Calculations on NaCl-type LaN with LDA yield a K0 of 136 GPa. In the lab, it shows a bulk modulus of 135 GPa (rocksalt (B1), powder, 300 K, high-pressure XRD).
Calculations on Tl₂RuCl₂Br₄ (C2/m) with HSE06 yield a magnetization M of 0.2 μ_B/atom.